First-principles data

RbNiP3O9 (R3, No. 146) by MACE-MPA-0 (machine-learned potential) (remark: without LO-TO splitting) → highest phonon wavenumber at q = 0 (without LO–TO splitting) 1173 cm-1
PbAlS2F (P4/mmm, No. 123), [001]–[100] shear strain: +2.25% by PBE+D3 (remark: doubtful; without LO-TO splitting) → highest phonon wavenumber at q = 0 (without LO–TO splitting) 400 cm-1
Mn2Co2N (Cmmm) by PET-OMat-S (machine-learned potential) (remark: without LO-TO splitting) → highest phonon wavenumber at q = 0 (without LO–TO splitting) 559 cm-1
pyrite-type germanium oxide, under an applied pressure of 6 GPa by DFT (PBEsol) (remark: without LO-TO splitting) → highest phonon wavenumber at q = 0 (without LO–TO splitting) 708 cm-1 [experiment: GeO2 (rutile, P42/mnm) at ambient pressure: highest zone-centre phonon 870 cm⁻¹ (B2g Raman)]
HfSiO4 (C2) by SevenNet-l3i5 (machine-learned potential) (remark: without LO-TO splitting) → highest phonon wavenumber at q = 0 (without LO–TO splitting) 1123 cm-1 [experiment: HfSiO4 (I41/amd): highest zone-centre phonon 1022 cm⁻¹ (powder, Raman spectroscopy)]
Au3InBi4 (P-3m1, No. 164) by PET-MAD-S 1.6 (machine-learned potential) (remark: without LO-TO splitting) → highest phonon wavenumber at q = 0 (without LO–TO splitting) 134 cm-1
SnPb2Si3Ge6 (P31m, No. 157) by DFT (LDA) (remark: without LO-TO splitting) → highest phonon wavenumber at q = 0 (without LO–TO splitting) 354 cm-1
Li2TiMoO6 (R3, No. 146), lattice fixed to that of Li2SnMoO6 by DFT (PBE) (remark: without LO-TO splitting) → highest phonon wavenumber at q = 0 (without LO–TO splitting) 853 cm-1
HfZr2VO8 (C222, No. 21) by MACE-MPA-0 (machine-learned potential) (remark: without LO-TO splitting) → highest phonon wavenumber at q = 0 (without LO–TO splitting) 732 cm-1
In5GaP3As3 (Cm, No. 8) by PET-MAD-S 1.6 (machine-learned potential) (remark: without LO-TO splitting) → highest phonon wavenumber at q = 0 (without LO–TO splitting) 330 cm-1
lithium niobite (LiNbO2), +3% (0001) biaxial strain by MACE-MPA-0 (machine-learned potential) (remark: without LO-TO splitting) → highest phonon wavenumber at q = 0 (without LO–TO splitting) 503 cm-1
KAlMo2O8 (potassium aluminium molybdate) (P-3m1, No. 164), under an applied pressure of 3 GPa by DFT (PBEsol) (remark: without LO-TO splitting) → highest phonon wavenumber at q = 0 (without LO–TO splitting) 1020 cm-1 [experiment: KAlMo2O8 (P-3m1) at ambient pressure: highest zone-centre phonon 1003 cm⁻¹ (powder, 295 K, Raman spectroscopy)]
InGaN2 (P3m1, No. 156), +2% biaxial (10-10) strain at constant perpendicular cell length by DFT (PBEsol) (remark: without LO-TO splitting) → highest phonon wavenumber at q = 0 (without LO–TO splitting) 607 cm-1
Ta4Co7Ge6 (Im-3m) by MACE-MPA-0 (machine-learned potential) (remark: without LO-TO splitting) → highest phonon wavenumber at q = 0 (without LO–TO splitting) 295 cm-1
PbSe (lead monoselenide), two-dimensional structure by PET-MAD-S 1.6 (machine-learned potential) (remark: without LO-TO splitting) → highest phonon wavenumber at q = 0 (without LO–TO splitting) 192 cm-1
TiSi (Cmmm), +2.25% biaxial strain in the (001) plane by DFT (PBEsol) (remark: without LO-TO splitting) → highest phonon wavenumber at q = 0 (without LO–TO splitting) 359 cm-1
Cd2ZnCl6 (P-3m1, No. 164) by PBE+D3(BJ) (remark: without LO-TO splitting) → highest phonon wavenumber at q = 0 (without LO–TO splitting) 249 cm-1
CrTiCN (P4/mmm, No. 123) by DFT (PBEsol) (remark: without LO-TO splitting) → highest phonon wavenumber at q = 0 (without LO–TO splitting) 628 cm-1
InGaB2N4 (P-42m, No. 111) by SevenNet-l3i5+D3(BJ) (machine-learned potential) (remark: without LO-TO splitting) → highest phonon wavenumber at q = 0 (without LO–TO splitting) 849 cm-1
Ni5Se8 (C2/m, No. 12) by PET-OMat-S (machine-learned potential) (remark: without LO-TO splitting) → highest phonon wavenumber at q = 0 (without LO–TO splitting) 249 cm-1
Sb2Se3 (antimony(III) selenide), two-dimensional structure by DFT (PBE) (remark: without LO-TO splitting) → highest phonon wavenumber at q = 0 (without LO–TO splitting) 204 cm-1
ScAlN2 (P4/mmm, No. 123) by DFT (PBE) (remark: without LO-TO splitting) → highest phonon wavenumber at q = 0 (without LO–TO splitting) 616 cm-1
AlB2-type niobium diboride by DFT (PBEsol) (remark: without LO-TO splitting) → highest phonon wavenumber at q = 0 (without LO–TO splitting) 810 cm-1
TiZrTaV (Pmm2, No. 25) by MACE-MPA-0 (machine-learned potential) (remark: without LO-TO splitting) → highest phonon wavenumber at q = 0 (without LO–TO splitting) 174 cm-1